With GGA-PBE, we obtain for a sheet of MoSe2 (on the lattice of MoS2) a directionally averaged hole effective mass (harmonic mean) of 0.782 mₑ.
Calculations on Ba2TiRuO6 (space group P4/mmm) (pressurized to 4 GPa) with GGA-PBE (remark: doubtful) yield a total magnetic moment per atom of 0.07 Bohr magnetons per atom.
Calculations on WO3 (space group Pm-3m) (+1% biaxial strain in the (001) plane, other dimensions held) with GGA-PBEsol (remark: doubtful) yield a lowest zone-center optical phonon frequency (negative if imaginary) of -340.2 1/cm.
Calculations on Pb6SnS7 (space group R-3m) (pressurized to 4.5 GPa) with PET-MAD-S 1.6 (machine-learned potential) yield a volume per atom of 24.7 A^3/atom.
Calculations on MgY2GeS6 (space group P-6m2) (pressurized to 2 GPa) with PET-MAD-S 1.6 (machine-learned potential) yield a volume per atom of 22.8 A^3/atom.
With GFN1-xTB (tight binding), we obtain for WMoS6 (space group Amm2) (+4.5% biaxial strain in the (001) plane, other dimensions held) (remark: doubtful: it relaxed to a cell whose proportions differ from the given one's by over 8%) a DOS within ~0.2 eV of EF of 0.169 states/eV per atom, an elastic strain energy of 59.91 meV per atom and an average of the two in-plane principal stresses (tension taken as positive) of 8.483 GPa.
Calculations on Al4P3As (space group Cm) with HSE06@PBE yield a theoretical bandgap of 2.18 eV.
Calculations on Nb4Zn3Al6Si3 (space group Pmm2) (+1% (010) biaxial strain) with MACE-MPA-0 (machine-learned potential) yield a volume per atom of 15.1 A^3/atom.
Calculations on In2AuCl3 (space group P-3m1) with r²SCAN yield a volume per atom of 27.8 A^3/atom.
With GGA-PBE, we obtain for VAu4 (space group I4/m) (+2.4% (110) biaxial strain, out-of-plane dimension fixed) an average distance from each atom to its closest neighbor of 2.889 Å, a minimum distance from V to its nearest neighbors of 2.907 Å and a first-shell V bond distance (max.) of 2.972 Å.
Calculations on B2 CoFe (space group Pm-3m) (at 3 GPa) with r2SCAN+rVV10 yield a DOS within ~0.2 eV of EF of 0.360 states/eV per atom, a Fermi velocity averaged over the Fermi surface of 6.412 10⁵ m/s, a spin polarisation in the vicinity of the Fermi level of -29.36 % and a largest atomic spin magnetic moment of 3.012 μ_B. When Fe0.5Co0.5 (B2, Pm-3m) at ambient pressure is measured, the ordered moment is 3 μB (for Fe, ordered alloy, approximate value, polarised neutron diffraction).
With GGA-PBEsol, we obtain for Mn6ZnSnC2 (space group P4/mmm) (uniaxial strain ∥ [100]: +3.6%, transverse dimensions constant) a DOS within ~0.2 eV of EF of 0.925 states/eV per atom, a spin polarisation in the vicinity of the Fermi level of -32.16 %, a largest atomic spin magnetic moment of 1.842 μ_B and an axial stress under uniaxial loading (tensile positive) of 12.43 GPa.
With GGA-PBE, we obtain for cubic perovskite PbZrO3 a shear modulus (VRH average) of 76.44 GPa, an aggregate Young's modulus Y (VRH) of 196.7 GPa, an elastic tensor component C11 of 287.8 GPa, an elastic tensor component C12 of 86.90 GPa and an elastic tensor component C44 of 63.60 GPa. As measured, it has a C11 of 180.3 GPa (cubic perovskite, single crystal, paraelectric phase, softened close to the antiferroelectric transition temperature, Brillouin light scattering) and a C44 of 62.6 GPa (cubic perovskite, single crystal, paraelectric phase, close to the antiferroelectric transition temperature, Brillouin light scattering).
With PW91, we obtain for cubic perovskite LaAlO3 (-3% (110) biaxial strain) a theoretical bandgap of 3.05 eV. Experiment gives unstrained LaAlO3 (amorphous) a band gap of 5.6 eV.
Calculations on rock-salt RbH (space group Fm-3m) (+1.5% biaxial strain in the (001) plane, other dimensions held) with GW (G0W0 from PBE) yield a theoretical bandgap of 5.13 eV. Experimentally, unstrained RbH (Fm-3m) has a band gap of 4.91 eV (powder, optical transmission).
Calculations on SnSiO4 (space group Cmmm) (-1.5% (001) biaxial strain) with rigid-ion Morse (force field) yield a volume per atom of 9.9 A^3/atom.
With MACE-MPA-0 (machine-learned potential), we obtain for Mn3ZnO4 (space group R-3m) (remark: without LO-TO splitting) a highest optical phonon frequency at Γ of 455 1/cm.
Calculations on BiSbBr (space group Cm) (with the lattice vectors of BiSbCl) with PBE+D3(BJ) yield an average distance from each atom to its closest neighbor of 2.841 Å and an average Br-site bond length (first coordination sphere) of 2.806 Å.
With PBE+D3(BJ), we obtain for In3Al2As3P2 (space group R3m) a conduction-band effective mass of 0.06 mₑ.
With r2SCAN+rVV10, we obtain for CrZn3As2Cl2 (space group Cmm2) a DOS within ~0.2 eV of EF of 0.228 states/eV per atom, a spin polarisation in the vicinity of the Fermi level of 96.55 % and a largest atomic spin magnetic moment of 3.459 μ_B.
Calculations on Ga2NP (space group P3m1) (-1% (0001) biaxial strain) with LDA yield a DOS within ~0.2 eV of EF of 0.084 states/eV per atom, an elastic strain energy of 2.318 meV per atom and an average of the two in-plane principal stresses (tension taken as positive) of -2.461 GPa.
With HSE, we obtain for In5Cl9 (space group R-3c) (-2.4% (0001) biaxial strain) (remark: doubtful: the k-points may have missed a band edge, or a crossing of bands) a theoretical direct band gap of 3.674 eV.
Calculations on SnMoSe2S2 (space group P3m1) with HSE06+D3(BJ) yield a theoretical bandgap of 0.00 eV.
With HSE06@PBE, we obtain for AgAuRe2O8 (space group I-4) a theoretical direct band gap of 2.516 eV.